Calculated properties

## HgPbSe2 (P-4m2), (110) plane strained biaxially by +3%, remaining dimensions unchanged
HSE06 results
theoretical Eg (direct): 1.276 eV
E(ε) − E(0): 15.53 meV per atom
mean in-plane stress (negative in compression): 2.254 GPa

## ferroelectric LiTaO3 (R3c), (0001)-plane biaxial strain: +4.5%
PBEsol results
atomic volume: 11 Å3/atom
experiment: unstrained LiTaO3 (R3c): volume = 10.57 Å³/atom (293 K, diffraction)

## XeCl2 (I4/mmm)
rVV10 results
remark: doubtful
mh* (harmonic average over directions): 7.626 m0

## Hf2MoSiC4 (P3m1)
optB88-vdW results
E_f: -0.1 eV per atom

## Sr4Ga6O12Te (I-43m)
MACE-MPA-0 (machine-learned potential) results
bulk modulus B0: 64 GPa

## ScMnNiPt (F-43m)
r2SCAN results
atomic volume: 15 Å3/atom

## ordered Ga0.625Sc0.375N (P3m1), using the Ga5Al3N8 cell parameters
r2SCAN results
theoretical band gap: 3.1 eV

## CuAgHgGeSe3Te (P1)
PET-OMAD-S (machine-learned potential) results
isotropic shear modulus μ (Hill approximation): 15.32 GPa
Hill-averaged Young's modulus: 41.84 GPa
largest normal-mode wavenumber at the simulation cell's Brillouin-zone center: 247.1 cm^-1
excess enthalpy over a mechanical mixture of Cm Ag2HgGeSe3Te and Cm Cu2HgGeSe3Te: -0.890 meV per atom
isotropic Poisson ratio (VRH): 0.366
longitudinal acoustic velocity (polycrystalline average): 3.311 km s⁻¹

## ordered Ba0.5Ca0.5Sr2InO (I4/mmm)
PBEsol results
remark: doubtful: the cell and its end members may not have kept one structure
excess enthalpy over a mechanical mixture of P4/mmm BaSr2InO and P4/mmm CaSr2InO: 13.03 meV per atom

## CaCd3 (Pm-3m)
LDA results
density of states within about 0.2 eV of the Fermi energy: 0.551 states/eV per atom
average electron speed at the Fermi level: 7.984 10⁵ m/s

## Ag4AuSn (C2)
r2SCAN+SOC results
atomic volume: 18 Å3/atom

## K2CaGe2S4 (C2/m)
SevenNet-0+D3(BJ) (machine-learned potential) results
E_f: -1.2 eV per atom